Formula & Space group & Case & Method & V/N [Å3/atom] & measured \\
\hline
orthorhombic PbPdS$_2$ & Imma & 2 GPa & GGA-PBEsol & 20.5 & - \\
Mg2CdZnO4 & P3m1 & at 3 GPa & PBE+U & 13.0 & - \\
tetragonal CoAgCuAl & I$\bar{4}$m2 & (001) plane strained biaxially by -2% & PET-OMat-S (machine-learned potential) & 13.4 & - \\
LiPdAl2 & Fm-3m & - & GGA-PBE & 14.2 & volume = 13.81 Å³/atom (diffraction) \\
orthorhombic zinc germanium nitride & Pna2$_1$ & - & CHGNet 0.3.0+D3(BJ) (machine-learned potential) & 11.4 & volume = 11.40 Å³/atom (diffraction) \\
monoclinic CoCu$_2$Pd$_3$In$_6$ & P2/m & - & GGA-PBE & 19.8 & - \\
CuAu-I ordered InGaAs$_2$ & - & - & LDA & 24.9 & - \\
tetragonal PbAl$_2$HfO$_6$ & I$\bar{4}$2m & - & MACE-MPA-0 (machine-learned potential) & 10.7 & - \\
monoclinic Ni$_3$Ag$_3$Sn$_2$ & Pm & - & r²SCAN & 15.9 & - \\
PdAg4Cd2Zn & R-3m & - & BLYP & 19.2 & - \\
CdGePCl & P3m1 & - & LDA & 20.5 & - \\
tetragonal aluminum thiophosphate (AlPS$_4$) & P$\bar{4}$2c & - & r²SCAN+D3(BJ) & 23.9 & AlPS4 (P222): volume = 23.99 Å³/atom (diffraction) \\